Computed values

| compound | symmetry | case | theory | remark | result | measured |
|---|---|---|---|---|---|---|
| monoclinic Al$_2$Cu$_2$S$_3$Te | C2, monoclinic | +1.5% biaxial strain parallel to (100) | DSH | - | calculated smallest direct gap 2.881 eV | - |
| rhombohedral ZrSHCl | R3m, rhombohedral | ε_[1$\bar{1}$00] = +1.2%, uniaxial | HSE06+D3(BJ) | - | calculated smallest direct gap 3.084 eV; energy relative to the unstrained cell 1.261 meV/atom; uniaxial stress, positive in tension 2.084 GPa | - |
| Ta4Mo | R-3m | +2.25% uniaxial strain along [11-20] | DFT-r2SCAN | without LO-TO splitting | top optical phonon 210 cm⁻¹ | - |
| tetragonal SnPt$_2$Sc | P4/mmm, tetragonal | - | DFT-r2SCAN | - | volume 18 Å³ per atom | SnPt2Sc (Fm-3m): volume 17.28 Å³/atom (diffraction) |
| NaKBr2 | Fm-3m | - | DD-RSH-CAM | - | calculated band gap 6.3 eV | - |
| MgZn4O5 | R3m | - | DFT-HSE06 | doubtful: it includes the strain energy of another functional's geometry | energy of formation -1.8 eV per atom | - |
| orthorhombic SrO$_2$ | Immm, orthorhombic | lattice fixed to that of CaO$_2$ | HSE06+BSE | - | binding energy of the lowest direct exciton 1.657 eV; refractive index at 589 nm with excitons 1.836 | - |
| monoclinic Mg$_4$SrSO$_4$ | C2/m, monoclinic | - | DFT-PBEsol | - | mean electron mass 0.30 electron masses | - |
| CoV | Pm-3m | - | vdW-DF2 | without LO-TO splitting | top optical phonon 183 cm⁻¹ | - |
| orthorhombic AgNa$_2$As | Cmcm, orthorhombic | - | DFT-PBEsol | - | energy of formation -0.4 eV per atom | - |
| cubic CuPdYMg | F$\bar{4}$3m, cubic | - | DFT-r2SCAN | - | elastic constant C44 19.21 GPa; Poisson's ratio (Hill average) 0.383; longitudinal speed of sound in a polycrystal 4.233 km/s; transverse speed of sound in a polycrystal 1.847 km/s; elastic Debye temperature 234.2 K | - |
| tetragonal In$_3$Pd$_2$Rh | P4/mmm, tetragonal | - | PET-MAD-S 1.6 (machine-learned potential) | without LO-TO splitting | top optical phonon 166 cm⁻¹ | - |